| compound | space group | case | theory | remark | result | experiment |
|---|---|---|---|---|---|---|
| Co<sub>3</sub>W | No. 187 | - | GGA-PBEsol | - | E<sub>form</sub> 0.23 eV atom⁻¹ | - |
| AgFRaS | No. 129 | - | r2SCAN meta-GGA | - | bulk modulus B<sub>0</sub> 56 GPa | - |
| fcc Ar | - | - | vdW-DF3-opt1 | - | conduction-band effective mass 0.54 m₀ | electron mass 0.45 m_e (solid, from Wannier series of CH3I impurity, impurity exciton spectra) |
| Al2PAs | Pmn21 | - | GFN1-xTB (tight binding) | - | Θ<sub>D</sub> (elastic) 390.2 K | - |
| BiLuO<sub>2</sub> | No. 166 | - | r2SCAN meta-GGA | - | DOS within ~0.2 eV of E<sub>F</sub> 0.113 states/eV per atom | - |
| YNi3Si2 | P6/mmm | - | PET-OMat-S (machine-learned potential) | - | minimum optical phonon frequency ω<sub>min</sub> at the Γ point (imaginary modes negative) 57.91 cm⁻¹ | - |
| Al<sub>3</sub>As<sub>2</sub>Sb | No. 157 | - | PET-OMat-S+D3(BJ) (machine-learned potential) | without LO-TO splitting | highest optical phonon frequency at Γ 364 cm⁻¹ | - |
| C<sub>2</sub>Y<sub>3</sub> | No. 166 | - | GGA-PBEsol | - | atomic volume 20.6 Å³ per atom | - |
| TaNb2MoS8 | P-6m2 | +3% uniaxial strain along [1-100] | rev-vdW-DF2 | - | atomic volume 19.3 Å³ per atom | - |
| S<sub>3</sub>Zr | No. 63 | at p = 4.5 GPa | vdW-DF | - | atomic volume 20.8 Å³ per atom | - |
| Al<sub>4</sub>As<sub>3</sub>Ga<sub>4</sub>P<sub>5</sub> | No. 25 | - | GFN1-xTB (tight binding) | - | atomic volume 22.1 Å³ per atom | - |
| Co<sub>2</sub>CrGaO<sub>6</sub> | No. 146 | -1.6% isotropic strain within the (0001) plane | WC | - | calculated bandgap 0.34 eV | - |
| C14H16Ag2N6O8 | P-1 | at 2 GPa | HSE06+D3(BJ) | - | atomic volume 9.1 Å³ per atom | C14H16Ag2N6O8 (P-1) at ambient pressure: volume 9.93 Å³/atom (173 K, diffraction) |
| Co<sub>4</sub>HfZr<sub>3</sub> | No. 47 | - | DFT-LDA | - | DOS within ~0.2 eV of E<sub>F</sub> 1.109 states/eV per atom; max. atomic spin moment m<sub>s</sub> 0.000 Bohr magnetons | - |
| CoIr<sub>2</sub>RuSi<sub>2</sub> | No. 156 | - | PET-OMat-S (machine-learned potential) | - | E<sub>form</sub> -0.38 eV atom⁻¹ | - |
| Fe<sub>7</sub>Rh | No. 225 | - | r²SCAN-L | doubtful: it includes the strain energy of another functional's geometry | E<sub>form</sub> 0.10 eV atom⁻¹ | - |